When the (11-20) w-BN surface (12.8 Å film) is calculated with HSE06@PBE, the calculated bandgap energy is 5.5 eV. As measured, bulk BN (phase not stated) has a band gap of 6.4 eV (300 K, indirect).
We ran PBEsol on the (010) NiPdPtFe3 surface (Amm2, No. 38) (3.7 Å film) and found that its calculated bandgap energy is 0.0 eV.
We ran HSE06@PBE on the (010) Au2S3 surface (Fdd2, No. 43) (10.8 Å film) (remark: doubtful: the step to a band edge, which was taken from another method's bands, may not hold here) and found that its calculated bandgap energy is 1.0 eV.
When anticotunnite Na2S is calculated with HSE06, the calculated bandgap energy is 3.1 eV.
When a nanosheet of 2H-WS2 (1 layer) is calculated with HSE06@PBE, the calculated bandgap energy is 2.4 eV. Experiment gives WS2 (monolayer, P63/mmc) an optical gap of 2.03 eV (monolayer, 8 K, photoluminescence microscopy).
When rhombohedral NbLiO3 (R3c, No. 161) is calculated with PBE+SOC, the calculated bandgap energy is 3.5 eV. As measured, it has an optical gap of 3.72 eV (single crystal, nominally pure, congruent composition (Li-deficient), optical transmission edge).
We ran PBE on a film with its surfaces parallel to the (0001) planes of Mo5W2 (about 13 Å thick ({111} on the underlying cubic axes), with Re for the outermost Mo) and found that its calculated bandgap energy is 0.0 eV.
When a film with its surfaces parallel to the (110) planes of SnZnSb2 (about 9 Å thick, with P for the outermost Sb) is calculated with HSE06@PBE, the calculated bandgap energy is 0.7 eV.
When the (010) PdPtSi2 surface (P2_1/m, No. 11) (5.3 Å film) is calculated with rev-vdW-DF2, the calculated bandgap energy is 0.0 eV.
When K4TaBiSb2O12 (I4/mmm) is calculated with PBE, the calculated bandgap energy is 0.0 eV.
When the (100) Al4GaAs5 surface (I-4, No. 82) (18.0 Å film) is calculated with HSE06, the calculated bandgap energy is 1.2 eV.
We ran HSE06@PBE on GaMg2AgSe4 (Pmn2_1, No. 31) and found that its calculated bandgap energy is 2.5 eV.
When the (0001) epsilon-In2S3 surface (8.8 Å film) is calculated with RPBE, the calculated bandgap energy is 1.9 eV. When bulk In2S3 (I41/amd) is measured, the band gap is 2.1 eV.
When the (100) surface of TaNbN2 (Imm2) (7.4 Å film) is calculated with rev-vdW-DF2, the calculated bandgap energy is 0.0 eV.
When the (10-10) NiAs-type CuSn surface (3.6 Å film) is calculated with PBE, the calculated bandgap energy is 0.0 eV.
We ran HSE06 on ilmenite-type MgSnO3 (R-3) and found that its calculated bandgap energy is 4.4 eV. Experiment gives MgSnO3 (phase not stated) an optical gap of 3.38 eV (film, direct allowed, spray-deposited from 1:1 Mg:Sn solution, annealed at 500 C, Tauc plot).
We ran PBE+D3(BJ) on a nanosheet of BiSbSeTe2 (R3m, No. 160) (3 layers) and found that its calculated bandgap energy is 0.2 eV.
We ran HSE06 on the (110) surface of NaH (Fm-3m) (10.2 Å film) and found that its calculated bandgap energy is 3.8 eV.
When PbGeCSi (P3m1, No. 156) is calculated with LDA, the calculated bandgap energy is 0.0 eV.
When ZnTe is calculated with HSE06@PBE, the calculated bandgap energy is 1.9 eV. Measurements on it find a band gap of 2.39 eV (2 K).
When the (001) surface of NbW2Si6 (Fmmm) (13.7 Å film) is calculated with PBEsol, the calculated bandgap energy is 0.0 eV.
When a nanosheet of 1T-HfSe2 (P-3m1, No. 164) (2 layers) is calculated with HSE06@PBE, the calculated bandgap energy is 1.2 eV. Experiment gives bulk HfSe2 (P-3m1) a band gap of 1.1 eV.
When a sheet of NbOSe (P63mc) (1 layer) is calculated with LDA, the calculated bandgap energy is 0.0 eV.
When a sheet of MoWS4 is calculated with HSEsol, the calculated bandgap energy is 2.2 eV.